AlAsS4 (I-4) by HSE06 hybrid DFT => mean atomic volume 24.7 Å³/atom
IrCuC4 (Cmmm) by r²SCAN+rVV10 => density of states within about 0.2 eV of the Fermi energy 0.454 states/eV per atom
CoAg2CuSn4 (P3m1) by HISS => computed bandgap energy 0.00 eV
SiP2O6F2 (P-3), biaxial ε∥ = +1.5%, (0001) plane by HSE06+D3 => lattice parameter a 4.821 Å, c-axis lattice parameter 6.426 Å, crystal density 2.876 g/cm3, average nearest-neighbor distance 1.532 Å, d_min(Si–first shell) 1.761 Å, d_max from Si to its first coordination shell 1.761 Å
Lu4SeS3 (Cmmm) by PET-OMAD-S (machine-learned potential) => mean atomic volume 19.6 Å³/atom
CeZnIn (P63/mmc) by DFT (PBEsol) => lattice parameter a 4.765 Å, c-axis lattice parameter 6.850 Å, crystal density 7.898 g/cm3, average nearest-neighbor distance 2.914 Å
Ba2CdB2O6 (R-3m) by SOGGA => harmonic average of the effective mass of holes over crystal directions 1.361 m_0
BiO2 (C2/c) by DFT (PBEsol) => mean atomic volume 14.1 Å³/atom [experiment: volume = 13.98 Å³/atom (diffraction)]
FeSbO4 (C2) by PET-OMat-S (machine-learned potential) => incompressibility 16 GPa
TiCuAgF8 (P3m1), at 4 GPa by r2SCAN meta-GGA => volume change -3.817 %
LuYAsSb (R3m) by r2SCAN meta-GGA => computed bandgap energy 0.00 eV
BaSiH6 (Fm-3m) by HSE06 hybrid DFT => electron band mass 0.42 m_0
CoNi3Pd2 (P3m1) by r2SCAN meta-GGA (remark: doubtful: it includes the strain energy of another functional's geometry) => formation enthalpy 0.08 eV atom⁻¹
Mn5In2Al (I4/mmm) by rVV10 => wavenumber of the lowest-lying optical phonon at the Brillouin zone centre (negative if imaginary) 106.0 cm-1
YGaCu2O2Se2 (P4mm) by HSE06 hybrid DFT => density of states within about 0.2 eV of the Fermi energy 0.130 states/eV per atom
RhPd8 (I4/mmm), biaxial ε∥ = +2.25%, (001) plane by GFN1-xTB (tight binding) => strain-induced change in total energy 0.960 meV/atom, average in-plane stress (σxx + σyy)/2 (tensile > 0) 0.758 GPa
Nb4ZrB6 (Cmmm) by r2SCAN meta-GGA => computed bandgap energy 0.00 eV
MnFeCo4Ga2 (R3m), R3m configuration, 50% heteroatomic pairs by r2SCAN meta-GGA => net magnetic moment μ 1.25 μB per atom
Ta3FePt (Cmme) by MACE-MPA-0 (machine-learned potential) (remark: without LO-TO splitting) => highest optical phonon frequency at Γ 186 cm-1
In2Al5GaTe4S4 (Cm), +3.6% biaxial strain in the (100) plane, other dimensions held by B3LYP => computed bandgap energy 1.31 eV
C2H4N2S2 (P21/c), 1 GPa by r²SCAN+D4 => electron band mass 1.40 m_0
CdSb4Te7 (P-3m1) by r²SCAN+rVV10 => mean atomic volume 32.1 Å³/atom
Pt2PdFe9 (P4/mmm), -0.5% axial strain in the [001] direction by DFT (PBEsol) => lattice parameter a 3.683 Å, c-axis lattice parameter 10.97 Å, crystal density 11.15 g/cm3, average nearest-neighbor distance 2.592 Å, d_min(Fe–first shell) 2.589 Å, d_max from Fe to its first coordination shell 2.605 Å
BaLuMn2O6 (P4/mmm) by OFR2 => mean atomic volume 11.2 Å³/atom
TiTcPdAl (F-43m) by r2SCAN meta-GGA => crystal density 8.033 g/cm3, average nearest-neighbor distance 2.656 Å, lattice parameter a 6.134 Å, average nearest-neighbor distance at the 8-coordinate Pd site 2.656 Å
CaLaAlSn (Amm2) by DFT (PBEsol) => wavenumber of the lowest-lying optical phonon at the Brillouin zone centre (negative if imaginary) 106.2 cm-1
Rb2PbSb2 (Ibam) by DFT (PBEsol) => wavenumber of the lowest-lying optical phonon at the Brillouin zone centre (negative if imaginary) 29.93 cm-1
TaRu7 (Fm-3m) by r2SCAN meta-GGA => mean atomic volume 14.1 Å³/atom
BaSrFe2O6 (P4/mmm), shear strain of +6.75% between the [001] and [100] directions by HSE06 hybrid DFT => net magnetic moment μ 0.80 μB per atom
HfCrRuAl (F-43m), (111) plane strained biaxially by +2.4%, remaining dimensions unchanged by DFT (PBEsol) (remark: doubtful: the k-mesh, or the interpolation on it, may be too coarse) => net magnetic moment μ 0.75 μB per atom
InSb (P42/mnm) by r²SCAN+rVV10 => computed bandgap energy 0.16 eV [experiment: InSb (F-43m): band gap = 0.16 eV]
Nb3MnSi2Sn2 (P-6m2) by HSE06 hybrid DFT => computed bandgap energy 0.00 eV